DFT results

AlGaN2 (P3m1) by DFT (r2SCAN) -> directional harmonic mean hole mass ⟨1/mh*⟩⁻¹ 0.642 m_0
Al6Co5Pt (Cmmm, No. 65) by WC -> electronic density of states near the Fermi level (within about 0.4 eV) 0.495 states/eV per atom, spin polarisation near the Fermi level 23.17 %, largest atomic spin magnetic moment 0.346 Bohr magnetons
LuSF (P4/nmm) by DFT-PBEsol -> V/N 15 Å³/atom; vs expt.: LuSF (R-3m): volume = 18.72 Å³/atom (diffraction)
TiZnO3 (Pnma, No. 62) by DFT (r2SCAN) -> photon energy at which the absorption coefficient reaches 10 μm⁻¹ 3.000 eV, optical reflectivity at a wavelength of 589 nm 21.61 %, 589 nm refractive index 2.738, optical constant k at λ = 589 nm 0.000, 193 nm refractive index 2.090, optical constant k at λ = 193 nm 1.106
NiRuSc2 (Fm-3m, No. 225) by HLE17 -> calculated band gap Eg 0.0 eV
Co3CuNi2 (P3m1) by PBEsol+DMFT -> largest screened d-shell local moment in the paramagnetic phase 0.911 Bohr magnetons, largest instantaneous d-shell magnetic moment 1.632 Bohr magnetons, quasiparticle mass enhancement 2.229
Pd2GdSi2 (I4/mmm, No. 139), -3% strain applied along the [001] axis by hybrid DFT (HSE06) -> electronic density of states near the Fermi level (within about 0.2 eV) 0.330 states/eV per atom, spin polarisation near the Fermi level -2.59 %, largest atomic spin magnetic moment 7.097 Bohr magnetons
GaAl3BP5 (R3m), +1% biaxial strain in the (10-10) plane by hybrid DFT (HSE06) -> calculated minimum vertical band gap 1.792 eV
LiLuBaS2Te (Cmcm, No. 63) by PET-MAD-S 1.6+D3(BJ) (machine-learned potential) (remark: without LO-TO splitting) -> top zone-centre optical mode 426 cm-1
Sn2CoFeLa6 (I4mm, No. 107), -1% strain applied along the [100] axis by DFT-PBEsol -> V/N 28 Å³/atom
AlKSiO4 (I-4, No. 82), under biaxial strain of -0.5% in the (001) plane by hybrid DFT (HSE06) -> strain component in the direction normal to (001) 0.417 %
In2Cu2NiAuHf2 (P-4m2, No. 115) by DFT (r2SCAN) -> volumetric mass density 12.13 g/cm3, mean nearest-neighbour (NN) spacing 2.757 angstrom, cell parameter a 4.496 angstrom, cell length c 6.565 angstrom, average distance from the Hf site to its 14 nearest neighbors 2.968 angstrom
RhNaAs (P213, No. 198) by WC -> electronic density of states near the Fermi level (within about 0.4 eV) 0.620 states/eV per atom
CdZnCs4Sb2H2 (Pm, No. 6), +1% strain applied along the [001] axis by hybrid DFT (HSE06) -> V/N 38 Å³/atom
TiMo3WC5 (Amm2, No. 38), in the unit cell of WMo3CrC5 by DFT (r2SCAN) -> electronic density of states near the Fermi level (within about 0.2 eV) 0.437 states/eV per atom
Al2NiIr2MnNb2 (P-4m2, No. 115) by PET-OMat-S (machine-learned potential) -> min. optical phonon freq. at Γ (imag. as negative) 65.20 cm-1
Al4NiCoRu2 (I-4m2, No. 119) by DFT-PBEsol -> electronic density of states near the Fermi level (within about 0.4 eV) 0.474 states/eV per atom, relative energy taking the P4/mmm atomic ordering with 100% unlike-species pairs as zero 14.89 meV/atom
Sn2Ge5Se7 (R-3m) by PET-OMAD-S (machine-learned potential) -> formation enthalpy -0.3 eV/atom
TiZrHf6As2 (P4/mmm, No. 123) by SevenNet-l3i5 (machine-learned potential) -> formation enthalpy 0.2 eV/atom
CaSr5O6 (C2/m, No. 12), under biaxial strain of -3% in the (010) plane by rigid-ion Morse (force field) -> ΔE vs. the undeformed cell 14.80 meV/atom, mean biaxial stress (tension positive) -5.020 GPa
Fe2MnTi3 (P4/mmm, No. 123) by PET-OMat-S (machine-learned potential) -> elastic stiffness c44 62.95 GPa, ν_VRH 0.301, polycrystalline P-wave velocity 6.603 km s⁻¹, aggregate shear-wave velocity VS 3.524 km s⁻¹, θD from elastic constants 498.6 K
tetradymite-type Bi2Se2Te, under biaxial strain of +1.5% in the (11-20) plane by vdW-DF-cx -> directional harmonic mean hole mass ⟨1/mh*⟩⁻¹ 0.790 m_0
rock-salt YN (Fm-3m), +0.75% uniaxial strain along [001] by hybrid DFT (HSE06) -> volumetric mass density 5.851 g/cm3, mean nearest-neighbour (NN) spacing 2.437 angstrom, shortest N–neighbor distance in the first coordination shell 2.437 angstrom, longest N–X distance (X = first-shell neighbor) 2.459 angstrom, strain averaged over the two transverse directions -0.157 %; vs expt.: unstrained YN (cubic, Fm-3m): density = 5.87 g/cm³
InGaN2 (Cmmm) by hybrid DFT (HSE06) (remark: doubtful: it includes the strain energy of another functional's geometry) -> formation enthalpy 1.3 eV/atom